quartz-type GeO2 | DFT (PBE) | volume per atom: 14.4 A^3/atom [lab value: volume = 13.54 Å³/atom (298 K, diffraction)]
Nd2Te3 (Pnma) | r2SCAN meta-GGA | volume per atom: 33.1 A^3/atom [lab value: volume = 31.72 Å³/atom (153 K, diffraction)]
tetragonal La2O2Te (I4/mmm) | HSEsol | volume per atom: 21.6 A^3/atom [lab value: volume = 22.13 Å³/atom (diffraction)]
chalcopyrite MnGeP2 | HSE06 hybrid DFT | volume per atom: 21.1 A^3/atom
dimorphite (As4S3) (Pnma) | DFT (PBE) | volume per atom: 34.5 A^3/atom [lab value: volume = 26.28 Å³/atom (diffraction)]
columbite Nb2CoO6 | r2SCAN+D4 | volume per atom: 11.2 A^3/atom [lab value: volume = 11.32 Å³/atom (diffraction)]
inverse spinel Fe2MgO4 (Imma) | HSEsol | volume per atom: 10.2 A^3/atom [lab value: Fe2MgO4 (P4122): volume = 9.98 Å³/atom (diffraction)]
graphite (C) (P63/mmc) | HSE06+D3 | volume per atom: 8.8 A^3/atom [lab value: volume = 8.82 Å³/atom (diffraction)]
tetragonal Ti2Na2As2O (I4/mmm) | r2SCAN0 | volume per atom: 18.1 A^3/atom
Na2SO4-V | B3LYP | volume per atom: 12.9 A^3/atom [lab value: volume = 12.67 Å³/atom (diffraction)]
hexagonal AuEuSb (P63/mmc) | HSE06+D3 | volume per atom: 25.4 A^3/atom [lab value: volume = 26.70 Å³/atom (diffraction)]
CdTm2S4 thiospinel | BLYP | volume per atom: 26.1 A^3/atom
CaC2-type KO2 | rev-vdW-DF2 | volume per atom: 16.6 A^3/atom [lab value: volume = 18.16 Å³/atom (diffraction)]
tetragonal Pt2Si (I4/mmm) | r2SCAN meta-GGA | volume per atom: 15.4 A^3/atom [lab value: volume = 15.49 Å³/atom (diffraction)]
orthorhombic KInTe2O6 (Pnma) | r2SCANh | volume per atom: 16.2 A^3/atom [lab value: volume = 16.01 Å³/atom (298 K, diffraction)]
cubic Laves phase Ir2Sc | r2SCAN meta-GGA | volume per atom: 16.6 A^3/atom [lab value: volume = 16.53 Å³/atom (diffraction)]